| crystal | space group | system | theory | remark | result | experimental value |
|---|---|---|---|---|---|---|
| NbS2Te2Zr | #8 | - | HSE06+D3(BJ) | - | bulk modulus 44 GPa | - |
| Pt3S2Se2Te2 | Cm | - | optB86b-vdW | - | density of states within about 0.4 eV of the Fermi level 0.319 states/eV per atom | - |
| AlCuMo2 | #139 | - | r²SCAN | - | density of states within about 0.2 eV of the Fermi level 0.494 states/eV per atom; mean Fermi velocity 5.703 10⁵ m/s; Drude plasma energy (mean over directions) 5.999 eV; Drude plasma energy (in the basal plane) 6.635 eV; Drude plasma energy (along c) 4.463 eV; resistivity times mean free path, ρλ (mean over directions) 9.003 10⁻¹⁶ Ω m² | - |
| AuCuGa2Te2Se2 | C2 | - | r²SCAN | - | highest zone-centre vibration of the computed cell 236.4 cm⁻¹; energy of mixing from AuCuGa2Te4 and AuCuGa2Se4 in the I-42m structure 10.91 meV/atom | - |
| Ba2Br2MgS2 | #139 | -1% equibiaxial strain in (100) | r²SCAN | - | lowest optical phonon at the zone centre (negative if imaginary) 54.33 cm⁻¹; mean electronic relative permittivity 3.989; long-wavelength refractive index (mean over directions) 1.997 | - |
| CdPb4STe4 | #166 | +1.6% equibiaxial strain in (0001) | GGA-PBEsol | - | volume 30.8 Å³ per atom | - |
| Hg4PbSeTe4 | #160 | - | PET-OMAD-S (machine-learned potential) | - | volume 35.3 Å³ per atom | - |
| FeOPdTe | #129 | under 4.5 GPa pressure | N12-SX | - | net magnetic moment 0.90 μB per atom | - |
| Ga2InSbTe6 | #8 | - | r2SCAN+D3(BJ) | - | formation energy -0.24 eV per atom | - |
| Ba2O6ScSn | #225 | - | LDA | - | lowest optical phonon at the zone centre (negative if imaginary) 89.90 cm⁻¹ | - |
| L10 CuPd | - | - | GGA-PBEsol | - | formation energy -0.11 eV per atom | CuPd (Pm-3m): formation enthalpy = -25.3 kJ/mol, or -0.131 eV/atom |
| Ga2InP2Sb | #44 | uniaxial ε_[010] = -2.25%, ε⊥ = 0 | GGA-PBEsol | without LO-TO splitting | highest zone-center phonon frequency 338 cm⁻¹ | - |
| Cd2O6PY | #148 | - | r²SCAN | - | static dielectric constant 28.0 | - |
| Au2CaSrZn | #44 | under uniaxial strain of +1% in the [001] direction | PET-MAD-S 1.6 (machine-learned potential) | - | volume 24.6 Å³ per atom | - |
| LaCaCu2Ga2 | P-3m1 | on the lattice of SrCaCu2Ga2 | r²SCAN | - | resistivity times mean free path, ρλ (along c) 16.58 10⁻¹⁶ Ω m² | - |
| B2Ga2P3Sb | #160 | lattice parameters set to Al2B2P3Sb values | HSE06 | - | calculated band gap 1.23 eV | - |
| Ag2GaSn | #123 | - | GGA-PBEsol | - | density of states within about 0.2 eV of the Fermi level 0.314 states/eV per atom; mean Fermi velocity 11.94 10⁵ m/s; elastic constant C11 102.7 GPa; elastic constant C12 67.30 GPa; elastic constant C13 71.02 GPa; elastic constant C33 118.2 GPa | - |
| AlAs2In5P4 | #156 | - | GFN1-xTB (tight binding) | - | bulk modulus 64 GPa | - |
| AlClBr2 | P1 | - | SOGGA11 | doubtful: it includes the strain energy of another functional's geometry | formation energy -1.09 eV per atom | - |
| W2IrCuAl2 | F222 | - | r2SCAN+SOC | - | formation energy -0.11 eV per atom | - |
| KNaP2Zn2 | #164 | - | WC | - | mean electron effective mass 0.13 electron masses | - |
| SiH3I | Pmn21 | at 3 GPa | rVV10 | - | lowest optical phonon at the zone centre (negative if imaginary) 54.67 cm⁻¹ | - |
| Ca4SSe3 | #65 | -2.4% equibiaxial strain in (001) | GGA-PBEsol | - | lowest optical phonon at the zone centre (negative if imaginary) 83.79 cm⁻¹; mean electronic relative permittivity 5.801; long-wavelength refractive index (mean over directions) 2.409 | - |
| Ga4SeTe3 | #6 | [100], [010] shear strain component = +1.5% | PET-OMat-S+D3(BJ) (machine-learned potential) | - | energy relative to the unstrained cell 0.477 meV/atom; shear stress 0.377 GPa | - |
| chalcopyrite-type zinc tin antimonide | - | - | HSE06 | - | calculated smallest direct gap 0.499 eV | band gap = 0.4 eV |
| AlMo2Ti | #216 | - | vdW-DF-cx | - | density of states within about 0.2 eV of the Fermi level 1.080 states/eV per atom; mean Fermi velocity 2.445 10⁵ m/s | - |
| SnPbGe3Si3 | Pm | - | N12 | - | formation energy 0.21 eV per atom | - |
| HfLaNbO6 | #163 | +1% equibiaxial strain in (0001) | r²SCAN | - | lowest optical phonon at the zone centre (negative if imaginary) 66.41 cm⁻¹; mean electronic relative permittivity 4.329; long-wavelength refractive index (mean over directions) 2.080; birefringence (extraordinary less ordinary index) -0.198 | - |
| LaO4Y | #1 | - | HSE06 | - | calculated band gap 4.35 eV | - |
| BiCa2Rb2Sb | #99 | - | r²SCAN | - | formation energy -0.95 eV per atom | - |
| Ca4GeMn4Sn3 | #107 | lattice parameters set to Sr4Mn4Sn3Ge values | r²SCAN | - | net magnetic moment 1.47 μB per atom | - |
| In2Ir3Zr2 | #166 | - | optB88-vdW | - | calculated band gap 0.00 eV | - |